Calculations on the point defect Ge_Ga (site 1 of 4) in Al3As4Ga4P3 (R3m) (with 25% germanium) with r2SCAN yield a lattice constant a of 3.987 Å, a lattice constant c of 67.22 Å, a mean distance from the doped site to its 4 nearest neighbours of 2.444 Å and a change in volume per atom of 1.311 %. Calculations on Al4HfZr2C6 (R-3m) with r2SCAN yield a lattice constant a of 3.331 Å, a lattice constant c of 49.04 Å, a density of 5.717 g/cm³, a mean distance to the nearest neighbour of 2.125 Å and a shortest distance between two atoms of 1.937 Å. With PBEsol, we obtain for Na3ErCl6 (P21/c) a lattice constant a of 6.731 Å, a lattice constant b of 7.250 Å, a lattice constant c of 12.01 Å, a density of 3.043 g/cm³, a mean distance to the nearest neighbour of 2.653 Å and a β of the conventional cell of 123.3 °. In experiments on Na3ErCl6 (P21/c), a = 6.845, b = 7.252 Å (single crystal, single-crystal diffraction, on the paper's own axes). Calculations on the point defect Ti_Yb in HgYb (Pm-3m) (on 1 of 16 sublattice sites) with PBEsol yield a lattice constant a of 3.642 Å, a mean distance from the doped site to its 8 nearest neighbours of 3.022 Å and a change in volume per atom of -1.803 %. With r2SCAN, we obtain for Br substituting for Se (6-fold site) in CsCuZrSe3 (Cmcm) (1 in 18) a lattice constant a of 3.940 Å, a lattice constant b of 16.11 Å, a lattice constant c of 10.28 Å, a mean distance from the doped site to its nearest neighbour of 2.637 Å and a change in volume per atom of 0.468 %. Calculations on ordered Sn0.5Ge0.5S0.5Se1.5 (P3m1) with r2SCAN+D3(BJ) yield a lattice constant a of 3.671 Å and a lattice constant c of 24.40 Å. Calculations on the point defect Ni_Mn (next to 1 Co, 8 Fe and 5 Mn) in CoFeMnPt (P4mm) (with 16.7% nickel) with PBEsol yield a lattice constant a of 2.730 Å, a lattice constant c of 19.61 Å, a mean distance from the doped site to its 14 nearest neighbours of 2.583 Å and a change in volume per atom of 0.547 %. With r2SCAN, we obtain for Zn substituting for Cu in MgCu2SnSe4 (Pmn21) (1 in 8) a lattice constant a of 8.207 Å, a lattice constant b of 7.067 Å, a lattice constant c of 6.728 Å, a mean distance from the doped site to its 4 nearest neighbours of 2.473 Å and a change in volume per atom of 1.459 %. With r2SCAN, we obtain for the point defect Ge_Cd in cadmium indate (CdIn2O4) (I4_1/amd) (on 1 of 4 sublattice sites) a lattice constant a of 6.507 Å, a lattice constant c of 9.199 Å, a mean distance from the doped site to its 4 nearest neighbours of 2.157 Å and a change in volume per atom of 0.022 %. Calculations on MgLa2Zn3In4 (C222) with r2SCAN yield a lattice constant a of 6.357 Å, a lattice constant b of 6.369 Å and a lattice constant c of 11.67 Å. With r2SCAN, we obtain for Ba2O6RuTa (Fm-3m) a lattice constant a of 8.107 Å. With PBEsol, we obtain for a slab model of the (110) surface of Mg3Sr4 (~9 Å thick) a lattice constant a of 5.716 Å, a lattice constant b of 32.66 Å, a mean distance to the nearest neighbour of 3.402 Å and a height between the outermost atoms of 6.002 Å.